crystal, symmetry, system, experiment, theory, remark, V/N [Å³ per atom]
PbSn2CdS4, "P2/m, monoclinic", -, -, PET-OMAD-S (machine-learned potential), -, 23.2
ordered Hf0.5Zr0.5Fe2, "P-3m1, trigonal", -, -, r2SCAN, -, 14.8
C4Cl6, R-3m, at 4.5 GPa, -, MACE-MPA-0+D3(BJ) (machine-learned potential), -, 17.9
HCl (hydrogen chloride), "Pnma, orthorhombic", at 3 GPa, HCl (Cmc21) at ambient pressure: volume 19.77 Å³/atom (diffraction), rev-vdW-DF2, -, 14.7
ZrMnPd6, "P4/mmm, tetragonal", -, -, PET-OMat-S (machine-learned potential), -, 15.7
GaAl4N2As3, I-4m2, at 3 GPa, -, r²SCAN-L, -, 16.4
InBi, P4/mmm, at 2 GPa, InBi (P4/nmm) at ambient pressure: volume 29.88 Å³/atom (diffraction), PET-OMAD-S (machine-learned potential), doubtful: it relaxed to a cell whose proportions differ from the given one's by over 8%, 27.3
CaAg2Si2, I4/mmm, -2.4% biaxial strain in the (100) plane, -, r²SCAN+rVV10, -, 18.2
CaGeAs2, "I-42d, tetragonal", at 0.5 GPa, -, HSE06, -, 25.4
Ta6MoCo5, Immm, -, -, PBEsol, not the ground state, 14.4
Cr2Au5Si, "Pbam, orthorhombic", -, -, r2SCAN, not the ground state, 16.7
NiCu, "Pm-3m, cubic", -, -, PBEsol, -, 10.8
Co7Pt, "Fm-3m, cubic", "biaxial ε∥ = +3%, (001) plane", -, PET-OMat-S (machine-learned potential), -, 11.9
C4H6, "C2/m, monoclinic", -, -, rVV10, -, 8.8
Hf15Ru, Pm-3m, -, -, SG4, -, 20.9
Ti2Ta2N3, "I4/mmm, tetragonal", -, -, r2SCAN, -, 11.3